Simulation summary

1. hexagonal Sc4BiTe3 [P-6m2, no. 187], spin-restricted: r²SCAN crystallographic density Dx 6.09 g/cm^3, cohesive energy 4.38 eV atom⁻¹, N(EF) 0.525 per eV per atom
2. hexagonal Ga2Rh3Sr [P6/mmm, no. 191]: PBEsol crystallographic density Dx 8.56 g/cm^3, N(EF) 0.49 per eV per atom
3. rhombohedral Cu3Cs2Te2F [R-3m, no. 166]: PBE crystallographic density Dx 4.47 g/cm^3, energy above the convex hull of competing phases 112 meV per atom, cohesive energy 3.06 eV atom⁻¹
4. Cs4Ni3F12 [P2/m]: r²SCAN+U crystallographic density Dx 4.56 g/cm^3, energy above the convex hull of competing phases 16 meV per atom
5. Ca2C3 [P21/c]: HSE06 under pressure (with r²SCAN's cells and pressures) HSE06 hydrostatic gap deformation potential ∂Eg/∂ln V -0.12 eV, volume deformation potential aV of the smallest direct HSE06 gap 0.28 eV
6. Li3AlN2 [Ibam]: r²SCAN crystallographic density Dx 2.27 g/cm^3, energy above the convex hull of competing phases 51 meV per atom, cohesive energy 3.93 eV atom⁻¹; vs experimental value: Li3AlN2 (cubic, Ia-3): density = 2.33 g/cm³ (experimental)
7. triclinic Sn2TlRbSe6 [P1, no. 1]: r²SCAN+rVV10 computed band-gap energy 1.4 eV
8. cubic Be4CoB [F-43m, no. 216]: r²SCAN bulk modulus B0 166 GPa
9. full-Heusler SnHgBa2: r²SCAN magnetic moment per atom 0.0 μ_B/atom
10. tetragonal MgSiN2 [P4_12_12, no. 92]: r²SCAN formation energy from the elements -1.3 eV atom⁻¹
11. orthorhombic KSb2Cl7 [Ima2, no. 46]: r²SCAN+rVV10 energy above the convex hull of competing phases 32 meV per atom
12. AgCO3 [Ama2]: rev-vdW-DF2 magnetic moment per atom 0.0 μ_B/atom
13. orthorhombic Co2Cs3O5 [P2_12_12_1, no. 19]: r²SCAN+U maximum on-site magnetic moment 2.85 μB, magnetization 0.06 T, energy change from FM to the most stable non-FM ordering -272 meV per magnetic atom
14. tetragonal Ru2SrSi2C [P4/mmm, no. 123]: the learned potential PET-MAD, at its own relaxed structure and not DFT's volume of the structure optimised with an ML potential alone 15.33 Å^3/atom, ΔEf (MLIP-only relaxation) -0.323 eV atom⁻¹, MLIP E_hull (MLIP-relaxed structure) 295 meV per atom
15. orthorhombic CdBa2Sb2 [Cmc2_1, no. 36]: HSE06 computed minimum direct band gap 1.05 eV
16. tetragonal Ir2EuAs2 [I4/mmm, no. 139]: PBE formation energy from the elements -0.6 eV atom⁻¹
17. MnSeO3 [R3c]: r²SCAN+U maximum on-site magnetic moment 4.31 μB, magnetization 0.00 T, energy change from FM to the most stable non-FM ordering -16 meV per magnetic atom; vs experimental value: MnSeO3 (perovskite, Pnma): ordered moment = 4.64 μB (for Mn, 2.6 K, neutron powder diffraction)
18. cubic AlP [Pm-3n, no. 223]: r²SCAN crystallographic density Dx 1.90 g/cm^3, energy above the convex hull of competing phases 204 meV per atom, cohesive energy 4.03 eV atom⁻¹; vs experimental value: AlP (F-43m): cohesive energy = 4.26 eV per atom; AlP (cubic, F-43m): density = 2.4 g/cm³ (300 K)
19. Na2AuBi [Cmcm]: PBE formation energy from the elements -0.4 eV atom⁻¹
20. KZnCrO3 [R3m], start: r²SCAN: G0W0 from r²SCAN r2SCAN+G0W0 band gap 3.70 eV, minimum direct quasiparticle gap within a single spin channel (G_0W_0, r²SCAN starting point) 3.79 eV, CBM spin splitting (G0W0, r²SCAN starting point) 0.11 eV, valence band edge spin splitting (G0W0 on r2SCAN) 1.21 eV
21. cubic FePCl8 [F-43m, no. 216]: PBE magnetic moment per atom 0.0 μ_B/atom
22. monoclinic Sn4Ni3 [C2/m, no. 12]: r²SCAN computed band-gap energy 0.0 eV; vs experimental value: band gap = 0 eV (metallic, no gap)
23. tetragonal SrNa2GeSe4 [I-42m, no. 121]: HSE06 computed band-gap energy 2.6 eV
24. LBO (LiB3O5) [Pna21]: HSE06 formation energy from the elements -2.5 eV atom⁻¹; vs experimental value: formation enthalpy = -2335.9 kJ/mol (orthorhombic, 298 K)
25. tetragonal TiZnBi2O6 [P4mm, no. 99]: HSE06 formation energy from the elements -1.8 eV atom⁻¹
26. monoclinic CrN2H4 [C2/c, no. 15]: r²SCAN+rVV10 formation energy from the elements -0.4 eV atom⁻¹
27. trigonal TlAs2O6 [P-31m, no. 162]: r²SCAN+rVV10 formation energy from the elements -1.3 eV atom⁻¹
28. tetragonal Cd3Mg2Li5P5 [I-4m2, no. 119]: r²SCAN bulk modulus B0 58 GPa
29. cubic antiperovskite AuCa3N: r²SCAN volume per atom 22 Å^3/atom; vs experimental value: volume = 22.42 Å³/atom (diffraction)
30. trigonal Mo2NbF9 [P-3m1, no. 164]: r²SCAN+U computed minimum direct band gap 0.74 eV
31. trigonal TaTiCS2 [P3m1, no. 156]: r²SCAN+rVV10 volume per atom 15 Å^3/atom
32. rhombohedral Hf5Bi2S13 [R-3m, no. 166]: HSE06 computed band-gap energy 1.1 eV